{"formula": "ZrSn3S8", "sg": "R-3m", "case": "+3.6% uniaxial strain along [0001]", "xc": "PET-OMat-S (machine-learned potential)", "volume [Å³ per atom]": 25.0}
{"formula": "In3GaSe2S2", "sg": "P3m1", "case": "-3% biaxial strain in the (0001) plane", "xc": "PET-OMAD-S+D3(BJ) (machine-learned potential)", "volume [Å³ per atom]": 23.9}
{"formula": "zinc-blende TaC", "experiment": "TaC (Fm-3m): volume 11.04 Å³/atom (diffraction)", "xc": "DFT-PBEsol", "volume [Å³ per atom]": 13.8}
{"formula": "PtRu3", "sg": "R-3m", "case": "[1-100] axis strained uniaxially by -3%", "xc": "MACE-MPA-0 (machine-learned potential)", "volume [Å³ per atom]": 14.2}
{"formula": "MoSSe", "sg": "P-6m2", "case": "under biaxial strain of +2% in the (0001) plane", "xc": "PBE+D3(BJ)", "volume [Å³ per atom]": 19.1}
{"formula": "ScAlO3", "sg": "R32", "case": "[0001] axis strained uniaxially by -1%", "experiment": "unstrained ScAlO3 (Pnma): volume 9.30 Å³/atom (293 K, diffraction)", "xc": "PET-OMAD-S+D3(BJ) (machine-learned potential)", "volume [Å³ per atom]": 9.8}
{"formula": "In6Ga2Se5S3", "sg": "P3m1", "case": "[1-100] axis strained uniaxially by -3%", "xc": "PBE+D3(BJ)", "volume [Å³ per atom]": 26.5}
{"formula": "PbSnSe2", "sg": "R3m", "xc": "DFT (LDA)", "volume [Å³ per atom]": 31.4}